Crystal  Symmetry  System  measured  Functional  Volume per atom [Å3/atom]
Sc<sub>2</sub>GaTiO<sub>6</sub>  #148  -  -  r2SCAN+U  12.6
IrV2O7  Pa-3  -  -  HSE06+D3  15.4
GeReO<sub>4</sub>  #65  -  -  r²SCAN  10.3
Sn<sub>5</sub>Ge<sub>4</sub>  #12  -  -  r²SCAN  29.5
Cu<sub>2</sub>HgBeO<sub>5</sub>  #11  -  -  r2SCAN+rVV10  11.1
(CH<sub>3</sub>Cl)<sub>2</sub>(Cl<sub>2</sub>)  #14  -  -  rev-vdW-DF2  15.1
Sr<sub>2</sub>YAlO<sub>5</sub>  #57  -  -  r2SCAN+rVV10  13.3
La<sub>3</sub>Nb<sub>2</sub>Ge<sub>2</sub>  #129  -  -  r²SCAN  26.3
Rh2WO7  Pmm2  -  -  r2SCAN+rVV10  12.1
MgAgAs  Pnma  -  MgAgAs (F-43m): volume = 20.25 Å³/atom (diffraction)  r2SCAN+rVV10  18.8
Ca<sub>2</sub>SnPF<sub>3</sub>  #59  -  -  r²SCAN  17.5
FeCoAl<sub>2</sub>  #10  -  -  r²SCAN  11.9
Ti3Cu3Sb4  P3m1  -  -  r2SCAN+rVV10  19.6
LiRhSn  P63/mmc  -  -  r²SCAN  16.4
CoNiPd<sub>6</sub>Si<sub>4</sub>  #189  -  -  r²SCAN  13.5
LaNbSe<sub>4</sub>  #2  -  -  r2SCAN+rVV10  26.1
MgNb<sub>2</sub>Si  #42  -  -  r²SCAN  17.9
Y<sub>2</sub>AgNiO<sub>5</sub>  #12  -  -  r2SCAN+U  14.2
La3Ag3Al2  Cm  -  -  r²SCAN  24.8
Ni2MoO5  P-1  -  -  r2SCAN+U  10.7
LiLuScTaO<sub>6</sub>  #6  -  -  r²SCAN  12.2
double perovskite NiMnIn<sub>2</sub>O<sub>6</sub>  -  -  -  r2SCAN+U  10.4
Nd<sub>2</sub>PdPb  #140  -  -  r²SCAN  28.1
La<sub>2</sub>CoGa<sub>6</sub>  #225  -  -  r²SCAN  19.5
Pd<sub>5</sub>Te<sub>4</sub>  #123  -  -  r2SCAN+rVV10  24.1
TiRu3O6  P-1  -  -  r2SCAN+U  10.9
Y<sub>3</sub>RuSb<sub>6</sub>  #4  -  -  r2SCAN+rVV10  27.1
CaZn<sub>2</sub>CoTe<sub>4</sub>  #166  -  -  r²SCAN  26.9
Sr<sub>2</sub>Mo<sub>2</sub>O<sub>5</sub>  #15  -  -  r²SCAN  13.9
Li<sub>6</sub>SrIn<sub>6</sub>Ge<sub>6</sub>  #166  spin-restricted  -  r²SCAN  21.8
ZnGeF<sub>4</sub>  #14  -  -  r²SCAN  14.0
V<sub>3</sub>Sn<sub>2</sub>  #166  -  -  r²SCAN  18.6